First-principles data

[MS2] OsSb2 (Pnnm): volume per atom = 21.3 Å^3/atom [observed: volume 21.24 Å³/atom (298 K, diffraction)]
[r2SCAN+D4] Bi3O4Cl (C2/c): volume per atom = 18.7 Å^3/atom [observed: volume 18.66 Å³/atom (293 K, diffraction)]
[r2SCANh] ruthenia (Pa3̄, #205): volume per atom = 9.5 Å^3/atom [observed: RuO2 (P42/mnm): volume 10.46 Å³/atom (diffraction)]
[r2SCAN+rVV10] chalcopyrite cadmium tin diarsenide: volume per atom = 28.0 Å^3/atom
[optB86b-vdW] Fe2As (P4/nmm): volume per atom = 12.5 Å^3/atom [observed: volume 13.10 Å³/atom (diffraction)]
[r2SCAN+D4] Cs₃Nb₂AsSe₁₁ (Cc, #9): volume per atom = 32.0 Å^3/atom [observed: volume 31.08 Å³/atom (diffraction)]
[DFT (PBEsol)] Heusler Pd₂HfAl (Fm3̄m, #225): volume per atom = 16.0 Å^3/atom
[PBE+U] Sc₃CrO₆ (R3̄, #148): volume per atom = 11.6 Å^3/atom
[SCAN] Cr₅Si₃ (I4/mcm, #140): volume per atom = 12.1 Å^3/atom [observed: volume 12.18 Å³/atom (diffraction)]
[DFT (PBEsol)] β-beryllium diiodide: volume per atom = 33.8 Å^3/atom [observed: volume 33.01 Å³/atom (diffraction)]
[HSEsol] EuB6 (Pm-3m): volume per atom = 10.2 Å^3/atom [observed: volume 10.51 Å³/atom (diffraction)]
[BLYP] NaIn(TeO₃)₂ (Pbca, #61): volume per atom = 16.6 Å^3/atom [observed: volume 14.96 Å³/atom (298 K, diffraction)]
[RPBE] jadarite NaLiHSiB₃O₈: volume per atom = 10.8 Å^3/atom [observed: volume 9.90 Å³/atom (298 K, diffraction)]
[revPBE+D3] L21 Ni₂TaAl: volume per atom = 12.8 Å^3/atom
[PBE0] triclinic ruthenium tetraphosphide: volume per atom = 15.4 Å^3/atom [observed: volume 15.44 Å³/atom (diffraction)]
[DFT-LDA] tantalum nickel sulfide (Cmcm, #63): volume per atom = 18.5 Å^3/atom
[PET-OMat (a learned potential that was trained on PBE), at its own relaxed structure and not DFT's] orthorhombic diruthenium trisilicide: volume per atom = 14.0 Å^3/atom [observed: volume 13.45 Å³/atom (diffraction)]
[vdW-DF-cx] C14 ScFe₂ (P6₃/mmc, #194): volume per atom = 13.4 Å^3/atom [observed: ScFe2 (Fd-3m): volume 14.53 Å³/atom (diffraction)]
[rev-vdW-DF2] iron trigallide (P4₂/mnm, #136): volume per atom = 15.9 Å^3/atom [observed: volume 16.12 Å³/atom (diffraction)]
[LAK] melilite-type Sr₂CdGe₂OS₆: volume per atom = 24.9 Å^3/atom
[r2SCAN+rVV10] 1T-platinum disulphide: volume per atom = 18.7 Å^3/atom [observed: volume 18.26 Å³/atom (diffraction)]
[HSEsol] wurtzite AlN (P63mc): volume per atom = 10.2 Å^3/atom [observed: volume 10.43 Å³/atom (diffraction)]
[BLYP] CsErZnSe3 (Cmcm): volume per atom = 33.1 Å^3/atom [observed: volume 29.45 Å³/atom (153 K, diffraction)]
[r2SCAN+D3] PrH2 (Fm-3m): volume per atom = 14.1 Å^3/atom [observed: volume 13.80 Å³/atom (diffraction)]
[r2SCAN+D4] alpha-potassium acid fluoride: volume per atom = 13.1 Å^3/atom [observed: volume 13.68 Å³/atom (diffraction)]
[r2SCAN0] C15 yttrium dialuminide: volume per atom = 20.1 Å^3/atom
[OFR2] chromium aluminium carbide MAX phase: volume per atom = 11.1 Å^3/atom
[revTPSS] GaCl3 (C2/m): volume per atom = 43.8 Å^3/atom [observed: volume 29.31 Å³/atom (diffraction)]
[BEEF-vdW] orthorhombic diantimony triselenide (Pnma, #62): volume per atom = 31.0 Å^3/atom [observed: volume 26.92 Å³/atom (diffraction)]
[vdW-DF-cx] LaIr3 (R-3m): volume per atom = 18.2 Å^3/atom
[HSE06 hybrid DFT] monoclinic copper difluoride (P2₁/c, #14): volume per atom = 11.8 Å^3/atom [observed: volume 11.45 Å³/atom (diffraction)]
[r2SCAN+rVV10] chalcopyrite copper indium ditelluride: volume per atom = 29.8 Å^3/atom [observed: volume 29.33 Å³/atom (diffraction)]